DFT results

Task: estimate the HSE06 result for SrAg2SiS3Se (P1).
Answer: energy of formation -0.96 eV/atom

Task: estimate the GLLB-SC result for KO3Cl phase II (R3m).
Answer: calculated band gap 7.73 eV
In experiments on KO3Cl (P21/m), the band gap is 8.0 eV (reflection and photoemission yield spectra).

Task: estimate the HSE06 result for NiCu3Ru4P4 (P-43m) (at the lattice parameters of Ru4NiPd3P4).
Answer: calculated band gap 0.00 eV

Task: estimate the r2SCAN result for ZnCd4STe4 (Cm).
Answer: energy of formation -0.60 eV/atom